At the r²SCAN level, In2N6Sc3Y (P-3m1) shows a hole mass (harmonic mean over directions) of 0.437 m_e. According to PBEsol, Ga2Na2OSe3 (C2) (+0.5% uniaxial strain along [010]) (remark: without LO-TO splitting) has a highest zone-center phonon frequency of 603 cm⁻¹. At the PET-OMat-S (machine-learned potential) level, MoNb3Ta4 (P4/mmm) (remark: without LO-TO splitting) shows a highest zone-center phonon frequency of 208 cm⁻¹. At the r²SCAN level, Al3As2GaNP (Amm2) shows a volume of 18.9 Å³ per atom. At the mBEEF level, Al4CaMg (F-43m) shows a density of states within about 0.2 eV of the Fermi level of 0.413 states/eV per atom. According to N12, Ca2CN2Cl2 (C2/m) has a volume of 17.9 Å³ per atom. According to PET-OMAD-S (machine-learned potential), Ti2Pt2GeSi (P-4m2) has a shear modulus (Hill average) of 64.12 GPa, a Young's modulus (Hill average) of 170.2 GPa, an elastic constant C11 of 262.3 GPa, an elastic constant C12 of 95.08 GPa, an elastic constant C13 of 134.5 GPa and an elastic constant C33 of 221.6 GPa. According to PBEsol, GeNiTi half-Heusler has a hole mass (harmonic mean over directions) of 0.877 m_e, a shear modulus (Hill average) of 90.40 GPa, a Young's modulus (Hill average) of 228.2 GPa, an elastic constant C11 of 263.9 GPa and an elastic constant C12 of 108.2 GPa. At the PET-MAD-S 1.6 (machine-learned potential) level, In4NP2As (Pm) shows a volume of 23.4 Å³ per atom. According to TM, SrCd3In6O12Te (R3m) has a volume of 20.9 Å³ per atom. According to HISS, Pt2Se4Te2Zr (P3m1) has a density of states within about 0.2 eV of the Fermi level of 0.091 states/eV per atom. At the PET-OMat-S+D3(BJ) (machine-learned potential) level, CsBaIrH6 (F-43m) shows a volume of 16.0 Å³ per atom. At the r2SCAN+D4 level, Ac3BrO4 (P4/mmm) shows a mean electronic relative permittivity of 3.920, a long-wavelength refractive index (mean over directions) of 1.980 and a birefringence (extraordinary less ordinary index) of -0.103. At the r²SCAN level, Sc4InAl (P-6m2) (+1.5% shear strain between [0001] and [1-100]) shows a mean distance to the nearest neighbour of 2.923 Å, a shortest distance from Sc to its first shell of neighbours of 2.865 Å and a longest distance from Sc to its first shell of neighbours of 3.303 Å. At the r²SCAN level, ordered MgSe0.25Te0.75 (I-42m) (+1.6% biaxial strain in the (001) plane) shows an energy relative to the unstrained cell of 1.938 meV/atom and a mean in-plane stress, positive in tension of 0.601 GPa. According to HSE06, karrooite (MgTi2O5) (Cmcm) has a calculated smallest direct gap of 4.587 eV. Experiment gives it a band gap of 3.4 eV (pseudobrookite). According to r2SCAN+D3(BJ), HfSe3Te3Zr2 (P3m1) (at 3 GPa) has a volume of 25.8 Å³ per atom. According to LDA, AsNiSc2 (Amm2) (remark: doubtful: it includes the strain energy of another functional's geometry) has a formation energy of -0.95 eV per atom. According to r²SCAN, PbSnSSe (P2/m) (+0.8% biaxial strain in the (010) plane) has a volume of 27.3 Å³ per atom. At the PBEsol level, AuIrLa (P-6m2) shows a formation energy of -0.40 eV per atom. At the PET-MAD-S 1.6 (machine-learned potential) level, In5Sb3Te3 (Pmm2) shows a volume of 36.4 Å³ per atom. At the PBEsol level, IrLi (P-6m2) shows a density of states within about 0.2 eV of the Fermi level of 0.636 states/eV per atom, a Drude plasma energy (mean over directions) of 7.093 eV, a Drude plasma energy (in the basal plane) of 8.679 eV, a Drude plasma energy (along c) of 0.515 eV, a resistivity times mean free path, ρλ (mean over directions) of 7.936 10⁻¹⁶ Ω m² and a resistivity times mean free path, ρλ (in the basal plane) of 5.307 10⁻¹⁶ Ω m². According to EAM (force field), 4H-Ag (P63/mmc) (+1% biaxial strain in the (0001) plane) has a volume of 17.3 Å³ per atom. As measured, unstrained Ag (P63/mmc) has a volume of 18.04 Å³/atom (diffraction). According to HSE06, ordered InTe0.5Se0.5 (P4mm) has a volume of 28.8 Å³ per atom. According to PBEsol, ordered Ta0.5Nb0.5N (Pmm2) has a shear modulus (Hill average) of 259.8 GPa, a Young's modulus (Hill average) of 624.7 GPa, a Poisson's ratio (Hill average) of 0.202, a longitudinal speed of sound in a polycrystal of 7.691 km/s and a transverse speed of sound in a polycrystal of 4.698 km/s. According to LDA, Al2MoTi3 (P4/mmm) (on the lattice of Ti3MoGa2) has a density of states within about 0.2 eV of the Fermi level of 0.659 states/eV per atom. According to CAM-B3LYP, ordered PbS0.6Se0.4 (R-3m) (-3% uniaxial strain along [0001]) has a volume of 28.2 Å³ per atom. According to HSE06, LiS2Y (P-3m1) has a volume of 20.6 Å³ per atom. According to WC, LaSTeTl (R3m) has a hole mass (harmonic mean over directions) of 0.304 m_e. According to PBEsol, ordered BaS0.5Te0.5 (R-3m) (remark: without LO-TO splitting) has a highest zone-center phonon frequency of 170 cm⁻¹. According to r2SCAN+rVV10, TiMoPtAl5 (Pmm2) has a calculated band gap of 0.00 eV. According to HLE17, Ba4Ca2HfO8 (I4/mmm) has a mean electron effective mass of 0.78 electron masses.